DFT results

Mg3In2O6 (space group #160) was studied in SevenNet-l3i5 (machine-learned potential), where its elastic stiffness coefficient c44 equals 48.21 GPa, its Hill-averaged Poisson ratio equals 0.325, its polycrystalline longitudinal sound velocity equals 6.217 km/s, its transverse wave speed cT in a polycrystalline solid equals 3.167 km/s and its Debye temperature derived from elastic moduli equals 447.2 K.

HgCd4Se2Te3 (space group R3m) was studied in MACE-MPA-0+D3(BJ) (machine-learned potential), where its lowest optical phonon frequency at Γ (imaginary shown as negative) equals 17.22 cm^-1.

Within r2SCAN, WMoGeSi3 (space group #99) (+2.25% equibiaxial strain in (001)) is found to have an ε⊥ (normal to the (001) plane) of -0.752 %.

Within rev-vdW-DF2, silicon diselenide (space group #72) (uniaxially strained by +1.5% along [100]) (remark: doubtful: it relaxed to a cell whose proportions differ from the given one's by over 8%) is found to have an atomic volume of 27.7 Å³ per atom. As measured, unstrained SiSe2 (Ibam) has a volume of 28.25 Å³/atom (diffraction).

Within LDA, ordered In0.875Ga0.125Sb (space group #115) (uniaxially strained by -0.8% along [110]) is found to have an elastic strain energy of 0.224 meV/atom and a uniaxial stress (tension positive) of -0.299 GPa.

Within r2SCAN, Ag4Tl4S6TeSe (space group #1) is found to have an atomic volume of 27.1 Å³ per atom.

Within PBEsol, CrPt (space group #51) is found to have a DOS near EF (about ±0.4 eV) of 0.874 states/eV per atom and a largest atomic spin magnetic moment of 1.514 μ_B. Experiment gives CrPt (CuAuI type, P4/mmm) an ordered moment of 2.24 μB (for Cr, 300 K, atomically ordered).

Within OFR2, MgTaCo4Ga2 (space group P4/mmm) (+0.75% uniaxial strain along [110]) is found to have a DOS near EF (about ±0.2 eV) of 0.503 states/eV per atom, a near-EF spin polarization of 64.40 % and a largest atomic spin magnetic moment of 0.420 μ_B.

Within GAM, Sr2Au2InGa5 (space group #5) is found to have a DOS near EF (about ±0.2 eV) of 0.416 states/eV per atom.

AgAu3Pb (space group #15) was studied in PBEsol, where its theoretical density equals 15.90 g cm⁻³, its avg. NN distance rNN equals 2.903 angstrom, its lattice parameter a equals 5.099 angstrom, its lattice parameter c equals 5.101 angstrom, its conventional-cell β equals 106.7 ° and its avg. NN distance at the Pb site (12 neighbors) equals 3.009 angstrom.

2H-tin(IV) sulfide (+3.6% shear, axes [1-100] and [11-20]) was studied in TASK, where its electron effective mass equals 0.50 m_e.

Within SCAN0, BeCu2SiTeSe3 (space group #8) (remark: doubtful: it includes the strain energy of another functional's geometry) is found to have a total energy minus that of the P1 configuration in which 67% of pairs are unlike of 35.24 meV/atom.

Within r2SCAN+rVV10, CrAsS4 (space group #12) (initial structure: C2) is found to have a calculated band gap of 0.64 eV.

Co4Ga3Sn (space group #123) (uniaxially strained by -0.75% along [100]) was studied in r2SCAN, where its DOS near EF (about ±0.2 eV) equals 0.519 states/eV per atom, its elastic strain energy equals 0.475 meV/atom and its uniaxial stress (tension positive) equals -1.573 GPa.

Within r2SCAN+D3(BJ), carbon tetrabromide (space group #121) is found to have a strong-absorption onset (α = 10 μm⁻¹) of 4.109 eV, a reflectance (589 nm) of 10.96 %, a n(589 nm) of 1.990, a k (589 nm) of 0.000, a n(193 nm) of 1.833 and a k (193 nm) of 1.143. In experiments on CBr4 (monoclinic, C2/c), the refractive index is 1.726 (at 589 nm, greatest principal value).

Rb2KCu3P2 (space group R-3m) was studied in HSE06, where its calculated band gap equals 2.13 eV.